Simulation summary

According to HSE, RuRhZnSn [No. 216] has a volume of 15 A^3/atom.

In experiments on unstrained Ni2SiO4 (Fd-3m), the volume is 9.30 Å³/atom (296 K, diffraction). According to rigid-ion Morse (force field), Ni2SiO4 [No. 227] (-1.6% biaxial strain parallel to (110)) has a volume of 9 A^3/atom.